Computed values

| crystal | space group | system | functional | remark | result | lab value |
|---|---|---|---|---|---|---|
| GaB5N4P2 | P3m1 | - | PBE+D3 | doubtful: it includes the strain energy of another functional's geometry | energy of formation 0.11 eV/atom | - |
| Ni-Zn-Al compound NiZnAl2 | P21/m | -1% biaxial strain in the (010) plane | DFT (PBE) | - | longest distance from Ni to its first shell of neighbours 2.960 Å; strain normal to the (010) plane 1.253 % | - |
| InGaNSb | P3m1 | -0.5% biaxial strain in the (0001) plane | PET-OMat-S (machine-learned potential) | - | volume 22.3 Å³/atom | - |
| L10 FeNi | - | at 1.5 GPa | WC | - | net moment 1.64 μB/atom | Fe0.5Ni0.5 (alloy, Fm-3m) at ambient pressure: saturation moment per atom = 1.69 μB (experimental value quoted from Swartzendruber et al.) |
| zirconium niobium nitride (ZrNbN2) | P-6m2 | -0.5% biaxial strain in the (0001) plane | MACE-MPA-0 (machine-learned potential) | - | energy relative to the unstrained cell 0.993 meV/atom; mean in-plane stress, positive in tension -2.801 GPa | - |
| Mo-Pt-Al compound Mo6PtAl | Pm-3 | -1% uniaxial strain along [001] | DFT (PBEsol) | - | volume 15.0 Å³/atom | - |
| Au-Cd compound Au3Cd | Pm-3m | - | SCAN | - | volume 17.6 Å³/atom | Au3Cd (P4/mmm): volume = 17.46 Å³/atom (diffraction) |
| SbInSe2Te | R3m | - | DFT-LDA | - | energy of formation -0.28 eV/atom | - |
| hafnium tantalum carbide (HfTaC2) | P4/mmm | on the lattice of TiTaC2 | DFT (PBE) | - | mean distance to the nearest neighbour 2.204 Å; mean distance from the Hf site to its 6 nearest neighbours 2.207 Å | - |
| ordered Ge0.5Si0.5O2 | C2 | - | HSE06@PBE | - | theoretical smallest direct gap 5.807 eV | - |
| lutetium iron oxide (LuFeO3) | P63cm | -0.8% uniaxial strain along [0001] | CHGNet 0.3.0 (machine-learned potential) | - | energy relative to the unstrained cell 0.477 meV/atom; uniaxial stress, positive in tension -1.527 GPa | - |
| scandium gallium oxide (ScGaO3) | R32 | - | DFT (PBE) | without LO-TO splitting | top optical phonon 625 cm-1 | - |